At the r²SCAN level, Y5Ti3Sb8 [R-3m] shows a density of 6.094 g/cm³, a mean distance to the nearest neighbour of 2.930 Å, a lattice constant a of 8.428 Å, a lattice constant c of 20.76 Å and a mean distance from the Ti site to its 6 nearest neighbours of 2.873 Å. According to r²SCAN+rVV10, SnNb3S5Se3 [P3m1, no. 156] (pressure: 1 GPa) has a change in volume of -2.536 %. According to r²SCAN+D3(BJ), TiWS2Se2 [P3m1, no. 156] has a density of 6.343 g/cm³, a mean distance to the nearest neighbour of 2.457 Å, a lattice constant a of 3.310 Å, a lattice constant c of 12.52 Å and a mean distance from the Ti site to its 6 nearest neighbours of 2.474 Å. According to GGA-PBEsol, Fe2AsTe [P63/mmc, no. 194] has a formation energy of 0.08 eV per atom. At the PET-MAD-S 1.6 (machine-learned potential) level, CuIr2Hf [P4/mmm, no. 123] shows a volume of 15.0 Å³ per atom. At the MACE-MPA-0 (machine-learned potential) level, Li4SrGe3 [P4/mmm, no. 123] (remark: without LO-TO splitting) shows a highest zone-center phonon frequency of 359 cm⁻¹. At the r²SCAN level, Au2Ga2C3 [R3m] shows a density of states within about 0.2 eV of the Fermi level of 0.378 states/eV per atom. According to r²SCAN, SiGe [P-4m2, no. 115] has an elastic constant C33 of 147.7 GPa, an elastic constant C44 of 75.52 GPa, a Poisson's ratio (Hill average) of 0.203, a Vickers hardness (empirical estimate) of 9.478 GPa, a longitudinal speed of sound in a polycrystal of 6.558 km/s and a transverse speed of sound in a polycrystal of 4.003 km/s. At the PET-OMat-S (machine-learned potential) level, GaAlZn2Rh8Sc4 [I4/mmm, no. 139] shows a formation energy of -0.89 eV per atom. At the HSE level, Nb2MnFeIr2Al2 [P-4m2] (+0.75% biaxial strain in the (001) plane) shows a computed band gap of 0.00 eV. According to LDA, MgSnSTe [P4/mmm] (at 2 GPa) has a computed band gap of 0.00 eV. According to GGA-PBEsol, Al4Co8Nb3Ti [Pm-3m, no. 221] has a net magnetic moment of 0.44 μB per atom. At the CHGNet 0.3.0 (machine-learned potential) level, full-Heusler Fe2MnSi (-1% equibiaxial strain in (001)) shows a volume of 10.9 Å³ per atom. As measured, unstrained Fe2MnSi (Fm-3m) has a volume of 10.92 Å³/atom (diffraction). According to LDA, AuSn5Sb4 [I4/mmm] (remark: doubtful: it includes the strain energy of another functional's geometry) has a formation energy of 0.00 eV per atom. According to MACE-MPA-0 (machine-learned potential), La2CaO4 [Fd-3m, no. 227] has a lowest optical phonon at the zone centre (negative if imaginary) of 57.75 cm⁻¹. According to HSEsol, Ga4Al3P2As5 [Imm2] (at 4 GPa) has a computed smallest direct gap of 1.933 eV.